[DFT (LDA)] AsCl2Br in P1, triclinic, at 8 GPa: mean atomic volume = 21 Å³ per atom
[DFT-HSE06] Ga4N2PAs in I-4, tetragonal: theoretical energy gap = 1.9 eV
[PBEsol on HSE06 bands+SOC] Ga2SSe2 in Imm2, orthorhombic: μn (directional avg., T = 300 K) = 358.5 cm²/(V s), average electron mobility μe parallel to the strain plane at 300 K = 359.1 cm²/(V s), 300 K electron mobility, perpendicular to the plane of strain = 357.3 cm²/(V s), directionally averaged hole mobility at 300 K = 12.99 cm²/(V s), average hole mobility in the strained plane at 300 K = 14.65 cm²/(V s), hole mobility perpendicular to the strained plane at 300 K = 9.656 cm²/(V s)
[DFT-HSE06] CuNaSc2O4 in R-3m, rhombohedral, 2:2 superlattice: heat of formation = -2.7 eV/atom
[DFT-HSE06] ordered CsK0.5Rb0.5PtC2 in Cm, monoclinic, -1% (010) biaxial strain: lowest zone-center optical phonon frequency (negative if imaginary) = 28.48 cm^-1
[DFT-r2SCAN] Mn2BaNAs in I4mm, tetragonal: net magnetic moment μ = 0.7 μ_B/atom
[PBE0] Ag3ZrF7 in Cm, on the lattice of Ag3TiF7: theoretical Eg (direct) = 4.131 eV
[r2SCAN+D4] LiCsTeO4 in F-43m, cubic (remark: doubtful): hole effective mass (harmonic mean over directions) = 2.492 mₑ
[DFT-PBEsol] MnCdTe2 in Pmm2, orthorhombic (remark: not the ground state): net magnetic moment μ = 1.2 μ_B/atom
[DFT-r2SCAN] WNb in P4/nmm, tetragonal: c13 = 162.0 GPa, c33 = 369.2 GPa, c44 = 78.10 GPa, Poisson's ratio (Hill) = 0.331, longitudinal wave velocity of the polycrystalline aggregate = 5.145 km s⁻¹, transverse sound velocity vt of the polycrystalline aggregate = 2.589 km s⁻¹
[DFT (LDA)] ZnSbP in I212121 (remark: without LO-TO splitting): highest phonon wavenumber at q = 0 (without LO–TO splitting) = 352 cm^-1
[optPBE-vdW] ScAgAl in Amm2: mean atomic volume = 19 Å³ per atom
[B3PW91] carbon bisulfide (CS2) in Cmce, orthorhombic, at 6 GPa: theoretical energy gap = 3.2 eV
[DFT-PBEsol] EuOH in R-3m, rhombohedral, (0001) plane strained biaxially by -4.5%, remaining dimensions unchanged (remark: without LO-TO splitting): highest phonon wavenumber at q = 0 (without LO–TO splitting) = 1053 cm^-1
[DFT-PBEsol] PtCoRuW in Pmmm, orthorhombic: lowest zone-center optical phonon frequency (negative if imaginary) = 67.13 cm^-1
[PET-OMAD-S (machine-learned potential)] antifluorite distrontium silicide: mean atomic volume = 36 Å³ per atom [measured: Sr2Si (Pnma): volume 33.35 Å³/atom (diffraction)]